First-principles data

When a free-standing 2D crystal of HfZrS4 (strained +1.5% along both in-plane axes) is calculated with PBEsol (remark: doubtful), the mean electron mass is 0.50 m_e. We ran LDA on Al2AsSb [R3m, #160] and found that its lowest optical phonon at the zone centre (negative if imaginary) is 60.56 cm⁻¹. When CoNiGe2 [Pmn21, #31] ((001) biaxial strain, ε = +2%) is calculated with PBEsol, the density of states within about 0.2 eV of the Fermi level is 0.434 states/eV per atom. When Ba3ZrSn2O9 [Pmmm] (on the lattice of Ba3ZrTi2O9) is calculated with r2SCAN+rVV10, the calculated smallest direct gap is 2.796 eV. We ran PBEsol+D3(BJ) on 2H-SiC [P63mc, #186] ((10-10)-plane biaxial strain: +1.5%, cell clamped out of plane) and found that its energy relative to the unstrained cell is 7.539 meV/atom and its mean in-plane stress, positive in tension is 8.460 GPa. When LuScSi2O7 [C2, #5] (under +1.8% shear between [010] and [001]) is calculated with PBEsol, the mean distance to the nearest neighbour is 1.724 Å, the shortest distance from Si to its first shell of neighbours is 1.632 Å and the longest distance from Si to its first shell of neighbours is 1.641 Å. When Sn2PbSeTe2 [P3m1] is calculated with SevenNet-0 (machine-learned potential), the lowest optical phonon at the zone centre (negative if imaginary) is 11.56 cm⁻¹. We ran PBE on Na2Be3S4 [P-6m2] (+2.4% biaxial strain in the (0001) plane, other dimensions held) and found that its energy relative to the unstrained cell is 11.70 meV/atom and its mean in-plane stress, positive in tension is 3.629 GPa. When Ta3VO10 [Pm, #6] is calculated with PBEsol, the hole mass (harmonic mean over directions) is 2.291 m_e. We ran r2SCAN on rock-salt CdS [Fm-3m, #225] ((001) biaxial strain, ε = +1.5%) and found that its lowest optical phonon at the zone centre (negative if imaginary) is 106.5 cm⁻¹. We ran r2SCAN on tetragonal chalcocite (Cu2S) (+1% uniaxial deformation along [110], cell otherwise fixed) and found that its mean distance to the nearest neighbour is 2.279 Å, its shortest distance from Cu to its first shell of neighbours is 2.278 Å and its longest distance from Cu to its first shell of neighbours is 2.741 Å. When WMoN2 [P-6m2] (+1% biaxial strain in the (0001) plane) is calculated with PET-MAD-S 1.6 (machine-learned potential), the volume is 10 Å³/atom. We ran LDA on Hg2Mg2SeSTe2 [Pmm2, #25] and found that its volume is 29 Å³/atom. In experiments on V (Im-3m), the volume is 13.72 Å³/atom (diffraction). We ran revPBE on body-centered cubic V and found that its volume is 14 Å³/atom. When TbCo2Ni3 [Cmmm, #65] ((100) biaxial strain, ε = -2%) is calculated with PBEsol, the longest distance from Tb to its first shell of neighbours is 3.067 Å and the strain normal to the (100) plane is 1.883 %. When PtCo2Si6 [Immm, #71] is calculated with PBEsol, the lattice constant a is 3.822 Å, the lattice constant b is 5.608 Å, the lattice constant c is 11.45 Å, the density is 6.516 g/cm³ and the mean distance to the nearest neighbour is 2.330 Å. We ran PBEsol on a free-standing 2D crystal of LaBr2 and found that its work function is 4.0 eV. When Mn6AuGaC2 [P4/mmm, #123] is calculated with PBE, the lattice constant a is 3.915 Å, the lattice constant c is 7.763 Å, the density is 8.655 g/cm³, the mean distance to the nearest neighbour is 2.103 Å, the shortest distance from C to its first shell of neighbours is 1.936 Å and the longest distance from C to its first shell of neighbours is 1.963 Å. When a free-standing 2D crystal of Bi2Sb4Te9 (strained -1% along both in-plane axes) is calculated with PBE, the mean electron mass is 0.10 m_e. When YScN2 [P4/mmm] is calculated with PBE, the lattice constant a is 3.349 Å, the lattice constant c is 4.722 Å, the density is 5.076 g/cm³ and the mean distance to the nearest neighbour is 2.361 Å. We ran LDA on K2TaBiO6 [P4/mmm, #123] (fixed K2TaNbO6 cell) and found that its density of states within about 0.2 eV of the Fermi level is 0.095 states/eV per atom. We ran PBEsol on BaCaZrTiO6 [F-43m] (remark: doubtful) and found that its hole mass (harmonic mean over directions) is 1.214 m_e. We ran PBE+D3(BJ) on WReS2Se2 [P-3m1, #164] and found that its energy of formation is -0.5 eV/atom. We ran SCAN on MnFeAs [P-62m, #189] and found that its net moment is 1.6 μB/atom.